Compound & Space group & System & Method & Remark & Electron effective mass m* [m_0] & measured \\
\hline
Cd4SiS6 & Cc & +1.8% shear strain between [010] and [100] & DFT-PBE & - & 0.19 & - \\
6H-zinc monoselenide & P6$_{3}$mc, hexagonal & -1.5% uniaxial strain along [1-100] & DFT-r2SCAN & - & 0.13 & unstrained ZnSe (F-43m): electron mass = 0.13 m_e \\
alpha-Ga2O3 & R-3c & +2% uniaxial strain along [0001], other dimensions held & DFT (LDA) & - & 0.21 & Ga2O3 (alpha (corundum, rhombohedral), R-3c): electron mass = 0.316 m_e (film, along c, infrared ellipsometry) \\
monoclinic Cd1 O8 W2 Zn1 & P2, monoclinic & - & DFT-PBEsol & doubtful & 1.88 & - \\
MgZnO2 & P3m1 & - & AM05 & - & 0.26 & - \\
orthorhombic Ge1 O8 Ti2 Zr1 & Imm2, orthorhombic & on the lattice of HfZrTi2O8 & DFT-PBEsol & - & 0.81 & - \\
Cs2PdF6 & Fm-3m & +1% uniaxial strain along [111] & WC & - & 3.89 & - \\
monoclinic ordered Ga$_{1.5}$Al$_{0.5}$O$_{3}$ & Cm, monoclinic & - & SCAN & - & 0.28 & - \\
monoclinic Ge1 O8 Ti3 & Cm, monoclinic & -3% biaxial strain in the (100) plane & DFT-PBEsol & doubtful & 0.95 & - \\
tetragonal thallium(I) pertechnetate & I4$_{1}$/a, tetragonal & - & DFT (LDA) & - & 0.83 & - \\
rhombohedral ordered In$_{0.6}$Ga$_{0.4}$P & R3m, rhombohedral & -3% biaxial strain in the (0001) plane & DFT (LDA) & - & 0.07 & - \\
rhombohedral Pb1 Se1 Te1 Zn1 & R3m, rhombohedral & - & DFT (LDA) & - & 0.44 & - \\